{"compound": "ordered ScSe₀.₅Te₀.₅", "space_group": "R-3m", "method": "GGA-PBEsol", "volume [Å³/atom]": 22.0}
{"compound": "Al4SeS5", "space_group": "Cm", "method": "PET-MAD-S 1.6+D3(BJ) (machine-learned potential)", "volume [Å³/atom]": 20.1}
{"compound": "ScCoAl₅", "space_group": "P4/mmm", "method": "MACE-MPA-0 (machine-learned potential)", "volume [Å³/atom]": 16.2}
{"compound": "Rh₂PdZn₃", "space_group": "P4/mmm", "method": "GGA-PBEsol", "volume [Å³/atom]": 13.3}
{"compound": "Al₂PBi", "space_group": "I-42d", "method": "PBEsol+D3(BJ)", "volume [Å³/atom]": 24.7}
{"compound": "ordered Cs₀.₂K₀.₄Na₀.₄H", "space_group": "C2/m", "method": "GGA-PBEsol", "volume [Å³/atom]": 21.1}
{"compound": "Heusler YPd₂Sn", "method": "GGA-PBEsol", "volume [Å³/atom]": 18.7, "expt.": "volume = 18.96 Å³/atom (diffraction)"}
{"compound": "Sb₄AlNAs₄", "space_group": "I-4", "system": "uniaxial strain ε = +1% along [110]", "method": "r²SCAN", "volume [Å³/atom]": 25.1}
{"compound": "AlZr₂Au₃", "space_group": "P4/mmm", "method": "EAM (force field)", "volume [Å³/atom]": 20.0}
{"compound": "calcium metaniobate", "space_group": "C2/m", "system": "-1% equibiaxial strain in (001)", "method": "HSEsol", "volume [Å³/atom]": 13.3, "expt.": "unstrained CaNb2O6 (Pbcn): volume = 12.41 Å³/atom (diffraction)"}
{"compound": "ordered PbGeP₀.₅As₁.₅", "space_group": "C2", "method": "HSE", "volume [Å³/atom]": 25.7}
{"compound": "Cs₂HfBr₄I₂", "space_group": "I4/mmm", "method": "rSCAN", "volume [Å³/atom]": 40.0}
{"compound": "LiScAlBiO₆", "space_group": "R3", "system": "uniaxial strain ε = -1.5% along [1-100]", "method": "GGA-PBEsol", "volume [Å³/atom]": 10.9}
{"compound": "Bi2Rh", "space_group": "C2/m", "method": "GGA-PBEsol", "volume [Å³/atom]": 23.6, "expt.": "Bi2Rh (P21/c): volume = 24.14 Å³/atom (diffraction)"}
{"compound": "VAg", "space_group": "P4/nmm", "system": "under 16 GPa", "method": "HSE", "volume [Å³/atom]": 14.1}
{"compound": "TiMoS3Se", "space_group": "P3m1", "system": "+1.5% uniaxial strain along [11-20]", "method": "vdW-DF-cx", "volume [Å³/atom]": 18.8}